r2SCAN meta-GGA predicts that Ni3PtZn4 (P4/mmm) has a formation energy of -0.35 eV/atom.
r2SCAN meta-GGA predicts that Au3CaLaMg2Te2 (P4/nmm) has a ratio of the second-greatest to the greatest of the three principal plasma energies of 1, a share of sunlight that a flat surface absorbs of 44 %, a transmittance of daylight through a film 10 nm thick of 32 %, a plasmonic quality −ε1/ε2 at 633 nm of 0.15, a reflectance at 633 nm of 60 % and a contrast of the reflectance between polarisations at 633 nm of 5 points.
HSE06 hybrid DFT gives Sr2La3Nb3O14 (C2) a formation energy of -3.21 eV/atom.
r2SCAN+rVV10 gives Be2MgS3 (R3m) a formation energy of -1.25 eV/atom.
r2SCAN+U gives Cr2O6Ru (P4_2/mnm) a formation energy of -1.83 eV/atom.
PBEsol with the coupling to phonons predicts that Mo4N3Ti (P2_1/m) has a Sommerfeld coefficient γ of 16.56 mJ/(mol K²).
r2SCAN meta-GGA predicts that B6MgV2 (P6/mmm) has a volume of 8.3 Å³/atom.
r2SCAN meta-GGA gives As2Co2Cs (I4/mmm) a density of 6.20 g/cm³, an energy above competing phases of -34 meV/atom, a cohesive energy of 3.55 eV/atom and a states at Fermi level of 0.35 per eV per atom.
r2SCAN+rVV10 gives LaNb3S6(0001) (P6_322) (remark: may be polar) a surface energy of 1.41 J/m2.
r2SCAN meta-GGA gives ordered Ge0.25Si0.75C (Pmn2_1) a density of 3.97 g/cm³, an energy above competing phases of 97 meV/atom and a cohesive energy of 6.17 eV/atom.
r2SCAN meta-GGA predicts that As2Co2K (I4/mmm) has a shear modulus of 36 GPa and a Young's modulus of 87 GPa.
Boltzmann equation in r2SCAN+U predicts that MnO6PdPt2 (Cccm) (remark: without scattering by electrons or spins; metallic, and in good metals electrons carry most of the heat; the lattice part leaves out scattering by electrons, so may be too high) has a ratio of the best direction's lattice thermal conductivity to the worst's at 300 K by the Boltzmann equation in r2SCAN+U of 1.71, a lattice thermal conductivity in its worst direction at 300 K by the Boltzmann equation in r2SCAN+U of 15.16 W/(m K) and a mean lattice thermal conductivity in r2SCAN+U at 300 K of 21.1 W/(m K).
r2SCAN meta-GGA gives S24Tm19 (C2/m) a density of 6.91 g/cm³, an energy above competing phases of 23 meV/atom and a states at Fermi level of 0.18 per eV per atom.
r2SCAN+rVV10 gives CoLi3O8Ta2(001) (C2/m) (NM calculation) an ionization potential of 4.80 eV.
r2SCAN, quasi-harmonic to first order predicts that O9Ta2Zn4 (P-3c1) has a mean linear thermal expansion at 300 K by r2SCAN of 9.8 10⁻⁶/K, a mean linear thermal expansion from 300 to 1000 K by r2SCAN of 11.0 10⁻⁶/K, a mean Grüneisen parameter at 300 K by r2SCAN of 1.71 and a thermal pressure coefficient at 300 K by r2SCAN of 5.08 MPa/K.
HSE06 hybrid DFT gives LaMo3O6 (P-1) a theoretical band gap of 1.62 eV.
DFT (PBEsol) predicts that MgOs4Sc4Ti (P4/m) has a volume of 16.6 Å³/atom.
full matrix elements in PBEsol, on HSE06's bands gives WSeS (P-6m2) (carriers: electrons) an electron mobility from full matrix elements of 300 cm²/(V s).
r2SCAN meta-GGA gives Li2CaN (P3m1) a magnetic moment of 0.00 μB/atom.
r2SCAN meta-GGA gives ordered Hg0.5Cd0.5Te (R3m) a shear modulus of 14 GPa and a Young's modulus of 37 GPa.
r2SCAN+rVV10 gives Hg2CdZnSeS3 (P1) a formation energy of -0.52 eV/atom.
HSE06 hybrid DFT predicts that type-I clathrate Sn (Pm-3n) has a volume of 39.5 Å³/atom. Measurements on Sn (I41/amd) find a volume of 27.05 Å³/atom (diffraction).
r2SCAN, from the optical spectrum predicts that CoFe3Np2 (P6_3/mmc) has a plasma energy of the free electrons of 2.83 eV.
r2SCAN+rVV10 gives half-Heusler CuMgSb (F-43m) a formation energy of -0.33 eV/atom.
r2SCAN meta-GGA predicts that Ge2Pt5 (C2/c) has a shear modulus of 55 GPa and a Young's modulus of 150 GPa.
r2SCAN+U predicts that Cu2Gd2LaO10SmTi (P2_1) (remark: 4f moments left out) has a magnetic moment of 0.00 μB/atom.
Boltzmann equation in the hybrid HSE06 gives Au2BaSnTe4 (I222) a share of the lattice thermal conductivity that is tunnelling between modes at 300 K by the Boltzmann equation in HSE06 of 17.48 %, a ratio of the best direction's lattice thermal conductivity to the worst's at 300 K by the Boltzmann equation in HSE06 of 2.57, a lattice thermal conductivity in its worst direction at 300 K by the Boltzmann equation in HSE06 of 0.21 W/(m K), a mean width of the phonons, as a share of their frequency, at 300 K by the Boltzmann equation in HSE06 of 6.01 % and a mean lattice thermal conductivity in HSE06 at 300 K of 0.37 W/(m K).
r2SCAN meta-GGA predicts that ordered TiGe0.25Si1.75 (P-1) has a density of 4.42 g/cm³, an energy above competing phases of 21 meV/atom, a cohesive energy of 5.13 eV/atom and a states at Fermi level of 0.23 per eV per atom.
r2SCAN+rVV10 predicts that BBe2CuS4(101) (I-4) has a surface energy of 1.01 J/m2.
Boltzmann equation in r2SCAN, with N's mass set to 4 gives wurtsalt N2ZnZr (temperature: 300, grain: 20, mass of: N, mass: 4.0) a mean lattice thermal conductivity in grains of 20 nm at 300 K by the Boltzmann equation in r2SCAN, with one element's mass changed of 4.66 W/(m K).
r2SCAN+U+rVV10 with independent particles and r2SCAN+U+rVV10's gap, where absorption reaches 1 per μm predicts that CuLuO3 (Pbcm) (remark: by direct transitions alone, 0.57 eV above the indirect gap) has a photon energy at which absorption reaches 1 per μm of 1.56 eV.
DFT (PBEsol) gives Al4FeMnN6(0001) (R3m) a surface energy of 1.60 J/m2.